Compound, Space group, Case, Functional, Remark, Result, experimental value
monoclinic ordered Mg0.5Zn0.25Cd0.25Se, "Cm, no. 8", (010) plane strained biaxially by +3%, GGA-PBEsol, doubtful, mean electronic relative permittivity 6.051; long-wavelength refractive index (mean over directions) 2.460, -
monoclinic HfSnS2Se2, "Cm, no. 8", uniaxially strained by -3% along [001], r2SCAN+D3(BJ), -, lowest optical phonon at the zone centre (negative if imaginary) 52.50 cm⁻¹, -
rhombohedral InGeSb2, "R-3m, no. 166", at the lattice parameters of InSnSb2, r²SCAN, without LO-TO splitting, highest zone-center phonon frequency 117 cm⁻¹, -
tetragonal ordered NbNiSi0.25Ge0.75, "I4mm, no. 107", uniaxially strained by -0.75% along [110], GGA-PBEsol, without LO-TO splitting, highest zone-center phonon frequency 402 cm⁻¹, -
TaCr2, Fd-3m, -, GGA-PBEsol, -, volume 13.4 Å³ per atom, TaCr2 (P63/mmc): volume 14.11 Å³/atom (diffraction)
hexagonal Ni2Al3, "P63/mmc, no. 194", at the lattice parameters of Ni2Si3, MS2, -, density of states within about 0.2 eV of the Fermi level 0.489 states/eV per atom, -
hexagonal PtGa, "P63/mmc, no. 194", at the lattice parameters of PtSn, OFR2, -, density of states within about 0.2 eV of the Fermi level 0.332 states/eV per atom; mean Fermi velocity 7.898 10⁵ m/s, -
BaLaSi2Ge2, P-3m1, on the lattice of BaLaAl2Ge2, r²SCAN, -, "density of states within about 0.2 eV of the Fermi level 0.503 states/eV per atom; Drude plasma energy (mean over directions) 4.363 eV; Drude plasma energy (in the basal plane) 4.990 eV; Drude plasma energy (along c) 2.704 eV; resistivity times mean free path, ρλ (mean over directions) 16.75 10⁻¹⁶ Ω m²; resistivity times mean free path, ρλ (in the basal plane) 13.59 10⁻¹⁶ Ω m²", -